Crystal & Symmetry & System & observed & Method & Remark & Magnetic moment per atom [μB per atom] \\
\hline
FeSnPb & Ima2 & spins alternating (100) planes & - & r2SCAN+rVV10 & - & 0.00 \\
Cu$_{4}$O$_{3}$ & I4$_{1}$/amd & biaxially strained by -1.6% in the (110) plane & - & GGA-PBEsol & - & 0.13 \\
L12 CoPt$_{3}$ & - & uniaxial [110] strain of +1.5% & unstrained Co0.25Pt0.75 (Pm-3m): saturation moment per atom 0.7 μB & BEEF-vdW & doubtful & 0.78 \\
V$_{2}$CrS$_{4}$Se$_{2}$ & P3m1 & - & - & rMS-RPBEl & - & 0.21 \\
alpha-Sr$_{2}$VO$_{4}$ & I4/mmm & - & - & GGA-PBEsol & - & 0.12 \\
PbFe$_{4}$As$_{10}$O$_{22}$ & P$\bar{1}$ & biaxially strained by -1% in the (001) plane & - & HISS & not the ground state & 0.54 \\
TiMnCo$_{4}$ & F$\bar{4}$3m & biaxially strained by +1.5% in the (001) plane & - & AM05 & - & 1.28 \\
Fe$_{2}$CoNiB$_{4}$ & Amm2 & biaxially strained by -0.5% in the (010) plane & - & GGA-PBEsol & - & 0.16 \\
corundum-type vanadium sesquioxide & R$\bar{3}$c & uniaxial [11$\bar{2}$0] strain of +3% & - & HSE & - & 0.80 \\
Cs$_{2}$CaMn$_{2}$Te$_{4}$ & C2/m & +2.4% biaxial (010) strain at constant perpendicular cell length & - & GGA-PBEsol & - & 0.00 \\
Mn$_{8}$Al & I4/mmm & - & - & GGA-PBEsol & - & 0.57 \\
InFeGaF$_{6}$ & C2 & - & - & GGA-PBEsol & - & 0.44 \\
Sn$_{2}$VSe$_{5}$S & Cm & - & - & HSE06+D3(BJ) & - & 0.11 \\
MnPt$_{2}$Sb & I4/mmm & at the lattice parameters of MnRh$_{2}$Sb & - & r²SCAN & - & 1.06 \\
TiFe$_{2}$Cd & P4/mmm & - & - & LDA & doubtful & 0.65 \\
TaCo2 & Fd-3m & +1.5% biaxial strain in the (001) plane & - & WC & - & 0.20 \\
copper(II) chloride & - & sheet, uniaxially strained in-plane by +2.4%, normal to a shortest lattice vector, remaining dimensions unchanged & - & HSE03 & - & 0.33 \\
monoclinic Se3SnTeV & #12 & on the lattice of VPtSe3Te & - & SOGGA & - & 0.14 \\
La$_{2}$VNiO$_{6}$ & R$\bar{3}$ & biaxially strained by -0.5% in the (0001) plane & - & r²SCAN & not the ground state & 0.30 \\
TiMnFe2Ir2Al2 & I-4 & - & - & GGA-PBEsol & - & 0.39 \\
ordered VSnS$_{3.5}$Se$_{0.5}$ & P3m1 & at the lattice parameters of Nb$_{2}$Sn$_{2}$S$_{7}$Se & - & optB86b-vdW & - & 0.17 \\
VCd$_{3}$ & Pm$\bar{3}$m & [110] axis strained by -1.5%, remaining dimensions unchanged & - & GGA-PBEsol & not the ground state; doubtful: the cells may be in different spin or electronic states, so their differences needn't come from the stated change & 0.00 \\
NiCO5 & P1 & spins 90° spiral & - & HSE & - & 0.00 \\
FeRuZn$_{6}$ & Cmcm & [010]–[001] shear strain: +2.25% & - & GGA-PBEsol & - & 0.00 \\